{"compound": "NiAl", "system": "film, in (110) orientation,, about 8 Å thick, with Si for the outermost Al", "method": "GGA-PBEsol", "density of states within about 0.2 eV of the Fermi level [states/eV per atom]": 0.451}
{"compound": "nisbite (NiSb2)", "system": "neutral Sb self-interstitial, 24-atom cell", "method": "r²SCAN", "largest shift of a host atom [Å]": 2.299}
{"compound": "trigonal Nb2Mo2S5Se3", "space_group": "P3m1, no. 156", "method": "GFN1-xTB (tight binding)", "density of states within about 0.4 eV of the Fermi level [states/eV per atom]": 0.517}
{"compound": "tetragonal Ta2AgAl5", "space_group": "P4/mmm, no. 123", "system": "Pb dopant on an Ag site, 1 in 4", "method": "GGA-PBE", "density of states within about 0.4 eV of the Fermi level [states/eV per atom]": 0.392}
{"compound": "orthorhombic NiSi", "space_group": "Pnma, no. 62", "method": "GGA-PBE", "volume [Å³ per atom]": 12.3, "lab value": "volume 12.15 Å³/atom (diffraction)"}
{"compound": "monoclinic CsRbTeSe4", "space_group": "Cm, no. 8", "method": "GGA-PBE", "remark": "doubtful", "hole mass (harmonic mean over directions) [m_e]": 0.594}
{"compound": "tetragonal Cs2Li2BrCl3", "space_group": "P-4m2, no. 115", "method": "revPBE+D3(BJ)", "remark": "doubtful", "hole mass (harmonic mean over directions) [m_e]": 1.047}
{"compound": "monoclinic Cd3ZnS2Se2", "space_group": "Cm, no. 8", "method": "GGA-PBE", "lattice constant a [Å]": 13.99, "lattice constant b [Å]": 4.176, "lattice constant c [Å]": 7.287, "density [g/cm³]": 4.949, "mean distance to the nearest neighbour [Å]": 2.507, "β of the conventional cell [°]": 100.0}
{"compound": "monoclinic NbMo2WS3Se5", "space_group": "Pm, no. 6", "method": "PBE+D3(BJ)", "formation energy [eV per atom]": -0.81}
{"compound": "trigonal WMoAl10", "space_group": "P312, no. 149", "system": "Sn dopant on an Al site (site 3 of 5), 1 in 30", "method": "PET-OMat-S (machine-learned potential)", "substitution energy [eV]": 1.20}
{"compound": "rhombohedral YAlO3", "space_group": "R-3c, no. 167", "method": "GGA-PBE", "computed smallest direct gap [eV]": 5.097}
{"compound": "trigonal Hf3ZrMn8", "space_group": "P3m1, no. 156", "method": "GGA-PBE", "remark": "doubtful: it includes the strain energy of another functional's geometry", "formation energy [eV per atom]": -0.25}
{"compound": "tetragonal LiMnPO4", "space_group": "I-4, no. 82", "method": "GGA-PBEsol", "lattice constant a [Å]": 4.835, "lattice constant c [Å]": 7.451, "density [g/cm³]": 2.991, "mean distance to the nearest neighbour [Å]": 1.686, "shortest distance between two atoms [Å]": 1.553, "lab value": "LiMnPO4 (lithiophilite, olivine type, Pnma): density 3.44 g/cm³ (calculated from X-ray cell)"}
{"compound": "NiCu6", "system": "(001) film, about 8 Å thick ({311} on the underlying cubic axes), with Ru for the outermost Cu", "method": "GGA-PBEsol", "mean distance to the nearest neighbour [Å]": 2.497, "height between the outermost atoms [Å]": 6.560, "distance from a replaced site to the nearest atom of the rest of the film [Å]": 2.500}
{"compound": "InSbTe2Se", "system": "two-dimensional (2D) nanosheet", "method": "HSE", "electron affinity [eV]": 5.25}
{"compound": "NiAs-type NiBi", "system": "(10-10)-oriented surface, 3.6 Å film", "method": "GGA-PBE", "surface energy [J/m²]": 0.59}
{"compound": "tetragonal YPtGa3", "space_group": "I-4m2, no. 119", "system": "(100)-oriented surface, 6.1 Å film", "method": "r²SCAN", "work function [eV]": 3.97}
{"compound": "La2Ti2O7 pyrochlore", "system": "Al dopant on a Ti site, 1 in 8", "method": "r²SCAN", "remark": "doubtful: the moment doesn't fit the electron count, so bands are partly filled on this k-mesh", "net spin moment of the cell [μB]": 0.667, "largest spin moment on one atom [μB]": 0.053}
{"compound": "rhombohedral MgIn2Se4", "space_group": "R-3m, no. 166", "system": "two-dimensional (2D) nanosheet, 2 layers", "method": "MACE-MPA-0+D3(BJ) (machine-learned potential)", "cleavage energy [J/m²]": 0.28}
{"compound": "monoclinic SnSi5C2", "space_group": "Cm, no. 8", "system": "(010)-oriented surface, 8.9 Å film", "method": "PET-OMAD-S (machine-learned potential)", "surface energy [J/m²]": 1.19}
{"compound": "AlH3", "space_group": "R-3c", "system": "(11-20) surface, 11.2 Å film", "method": "PET-MAD-S 1.6 (machine-learned potential)", "surface energy [J/m²]": 0.68}
{"compound": "monoclinic Al9In3S14", "space_group": "Pm, no. 6", "method": "PET-OMat-S (machine-learned potential)", "remark": "doubtful: the cell and its end members may not have kept one structure", "energy of mixing from In6S7 and Al6S7 in the P21/m structure [meV/atom]": -14.86}
{"compound": "orthorhombic W2S3Se", "space_group": "Pmc21, no. 26", "system": "two-dimensional (2D) nanosheet, 1 layer", "method": "HSEsol", "remark": "doubtful", "ionization potential [eV]": 6.18}
{"compound": "tetragonal BAlSb2", "space_group": "P-4m2, no. 115", "system": "Zn dopant on a B site, 12.5% Zn", "method": "GGA-PBE", "lattice constant a [Å]": 4.069, "lattice constant c [Å]": 5.946, "mean distance from the doped site to its 4 nearest neighbours [Å]": 2.658, "change in volume per atom [%]": 2.294}